DFT results

* GaBNP (P3m1), at 1.5 GPa: rev-vdW-DF2 atomic volume 12.9 Å³/atom
* K2AuMnCl6 (P-3m1): GGA-PBE atomic volume 27.5 Å³/atom
* monoclinic Zn2Si2S3Te3 (C2/m): GGA-PBE atomic volume 22.8 Å³/atom
* rhombohedral Sb (R-3m), +1.2% uniaxial strain along [0001]: GGA-PBEsol atomic volume 30.1 Å³/atom; vs expt.: unstrained Sb (R-3m): volume = 29.99 Å³/atom (78 K, diffraction)
* Sr2CuO2Br (R-3m): GGA-PBEsol atomic volume 21.8 Å³/atom; vs expt.: volume = 22.21 Å³/atom (diffraction)
* NaAs (P4/mmm): GGA-PBE atomic volume 20.6 Å³/atom
* orthorhombic ScTaO4 (Cmc21): GGA-PBEsol atomic volume 12.7 Å³/atom
* h-BN (P63/mmc): r2SCAN+rVV10 atomic volume 8.8 Å³/atom; vs expt.: volume = 9.04 Å³/atom (diffraction)
* Cd2MgZnS2Se2 (Fmm2), -1.6% uniaxial strain along [010]: PET-MAD-S 1.6 (machine-learned potential) atomic volume 24.6 Å³/atom
* tetragonal Fe2SiO4 (I-42m): LDA (remark: not the ground state) atomic volume 11.3 Å³/atom; vs expt.: Fe2SiO4 (Pnma): volume = 10.97 Å³/atom (293 K, diffraction)
* tetragonal SrCaTi2O6 (I-42m), -3% (001) biaxial strain: optB88-vdW atomic volume 11.3 Å³/atom
* tetragonal K2VBiO6 (P4/mmm), under 4 GPa: SevenNet-0 (machine-learned potential) atomic volume 13.2 Å³/atom
* monoclinic Cd4SSeTe2 (Pm), under 2 GPa: GGA-PBE atomic volume 30.4 Å³/atom
* orthorhombic Ca4FeWO8 (Cmmm): PBE+U atomic volume 13.5 Å³/atom
* monoclinic PtNi7Si8 (Cm), under 7.5 GPa: rev-vdW-DF2 atomic volume 12.1 Å³/atom
* Ag2CuSb (Pmm2): SevenNet-l3i5 (machine-learned potential) atomic volume 18.5 Å³/atom
* zinc-blende HgSe (F-43m): PBEsol+D3(BJ)-ATM atomic volume 28.0 Å³/atom; vs expt.: volume = 28.15 Å³/atom (diffraction)
* Ba2TiSnO6 (P4/mmm), -1% biaxial strain in the (110) plane: GGA-PBE atomic volume 13.7 Å³/atom
* rhombohedral La2PbHfO6 (R-3), under 8 GPa: GGA-PBE atomic volume 15.3 Å³/atom
* hexagonal Ga2AlBi3 (P63mc): GGA-PBE atomic volume 33.5 Å³/atom
* zinc-blende MnN: GGA-PBEsol atomic volume 9.3 Å³/atom
* rhombohedral Lu4Ti3O12 (R-3): GGA-PBE atomic volume 11.4 Å³/atom
* tetragonal Ta3W3N4 (P4mm), +1.5% axial strain in the [001] direction: PET-OMat-S (machine-learned potential) atomic volume 12.0 Å³/atom
* hexagonal GaTa (P63/mmc): r²SCAN atomic volume 21.9 Å³/atom